Simulation summary

Crystal	Space group	Functional	Result	lab value
HP-clinoenstatite magnesium metasilicate	-	GGA-PBEsol	average volume per atom 10.1 Å^3/atom	MgSiO3 (Pbca): volume 10.40 Å³/atom (diffraction)
MoWCr10	P-1	GGA-PBEsol	formation energy per atom 0.06 eV/atom	-